First-principles data

cubic CoIr<sub>7</sub> [Fm-3m, No. 225] by vdW-DF2 -> near-Fermi-level density of states (DOS, window half-width ≈ 0.2 eV) 1.188 states/eV per atom, spin polarisation in the vicinity of the Fermi level 12.58 %, largest atomic spin magnetic moment 1.526 μB
monoclinic NaC<sub>2</sub>O<sub>2</sub> [C2/m, No. 12] by PBEsol -> m<sub>e</sub>* 2.59 m_0
trigonal GaBP<sub>2</sub> [P3m1, No. 156], -1.5% (0001) biaxial strain by revTPSS -> elastic strain energy 5.924 meV per atom, mean biaxial stress (tension positive) -3.850 GPa
Cu2PdSn [P4/mmm] by PET-OMAD-S (machine-learned potential) -> shear modulus (VRH average) 34.43 GPa, VRH-averaged elastic modulus E 95.07 GPa, maximum phonon frequency at Γ (simulation cell) 216.3 cm^-1, Pd<sub>3</sub>Sn–Cu<sub>3</sub>Sn mixing energy (Pm-3m endmembers as reference) -17.30 meV per atom, VRH Poisson's ratio 0.381, polycrystalline longitudinal elastic wave velocity v<sub>l</sub> 4.199 km/s
monoclinic CsHS<sub>3</sub> [P2<sub>1</sub>, No. 4] by r2SCAN (remark: without LO-TO splitting) -> highest Γ-point phonon frequency 1999 cm^-1
tetragonal ordered ZrTiGe<sub>0.5</sub>Si<sub>0.5</sub> [P4mm, No. 99] by AM05 -> V/N 17 Å^3/atom
cubic ScAu<sub>4</sub>Al [F-43m, No. 216] by PBEsol -> VRH Poisson's ratio 0.385, polycrystalline longitudinal elastic wave velocity v<sub>l</sub> 3.787 km/s, aggregate shear-wave velocity V<sub>S</sub> 1.641 km/s, elastic Debye temperature θ<sub>D</sub> 208.7 K
Ge4PbC3 [P3m1] by MACE-MPA-0 (machine-learned potential) -> V/N 17 Å^3/atom
V6RhCo [Pm-3] by r2SCAN -> λ 0.262, electronic mean free path ℓ at room temperature 6.146 nm
tetragonal TiSiC<sub>2</sub> [P-4m2, No. 115], uniaxial strain ε = -0.5% along [110] by HSE06 -> computed direct band gap 1.630 eV
hexagonal NaSnAs [P6<sub>3</sub>mc, No. 186] by r²SCAN+rVV10 -> computed band gap 0.5 eV [experimental value: band gap 0.65 eV (powder, diffuse reflectance)]
triclinic CH<sub>2</sub>N<sub>4</sub> [P1, No. 1] by r²SCAN+D3(BJ) -> computed direct band gap 5.729 eV
tetragonal Zn<sub>3</sub>AlO<sub>4</sub> [I-42m, No. 121] by PBEsol -> phonon-induced electrical resistivity parallel to the basal plane at room temperature 27.18 uOhm cm, phonon contribution to the c-axis resistivity at room temperature 28.28 uOhm cm, λ 0.377, electronic mean free path ℓ at room temperature 9.714 nm
orthorhombic SrAg<sub>2</sub>InGe [Imm2, No. 44] by r2SCAN -> E<sub>f</sub> -0.4 eV per atom
Sc2In2YN5 [R-3m] by r2SCAN -> E<sub>f</sub> -1.2 eV per atom
rhombohedral Ca<sub>2</sub>SbBr [R-3m, No. 166], lattice fixed to that of Sr<sub>2</sub>SbBr by HSE06 -> computed band gap 1.8 eV